Computed values

With HSE12, we obtain for Ga3PtSr (C2/c, #15) a density of states N(E) averaged over approximately EF ± 0.4 eV of 0.243 states/eV per atom.

Calculations on a neutral As antisite on the Ir site (As_Ir) in As2IrLa (R-3m, #166) (32-atom supercell, referenced to the pure elements) with r2SCAN yield an E_form of 2.9 eV.

With HSE12s, we obtain for Cd4F6O (P42/nmc, #137) a theoretical maximum gap around the Fermi energy of 4.092 eV and a theoretical HOMO-LUMO energy gap ΔEHL of 4.092 eV.

Calculations on Sb substituting for Sn in SnGe3Se3Te (R3m) (1 in 4) with HSE06 (remark: doubtful: it includes the strain energy of another functional's geometry) yield a substitutional energy of 1.3 eV.

Calculations on HgS2Zn (Pna21, #33) with PBEsol yield a harmonic average of the effective mass of holes over crystal directions of 0.229 m₀, a modulus of rigidity (Hill average) of 23.78 GPa, a Young's modulus (Voigt–Reuss–Hill average) of 63.96 GPa, a Hill-averaged Poisson ratio of 0.345 and a polycrystalline longitudinal sound velocity of 4.017 km s⁻¹.

Calculations on Ag2CdSnTe3Se (Cm) with TASK yield a harmonic average of the effective mass of holes over crystal directions of 0.210 m₀ and a 50th-percentile optical transition energy of 4.349 eV.

With r²SCAN+rVV10, we obtain for CaGa8Ni4 (C2/m, #12) a density of states N(E) averaged over approximately EF ± 0.4 eV of 0.340 states/eV per atom.

With HSE06, we obtain for a neutral Nb antisite on the Y site (Nb_Y) in NbO4Y (P2/c, #13) (24-atom supercell) a theoretical maximum gap around the Fermi energy of 2.591 eV, a theoretical HOMO-LUMO energy gap ΔEHL of 1.479 eV, a total spin magnetic moment of the cell of 2 μ_B and a maximum site-projected spin moment of 0.621 μ_B. When undoped NbO4Y (C2/c) is measured, the band gap is 4.1 eV (powder, absorption edge and luminescence excitation).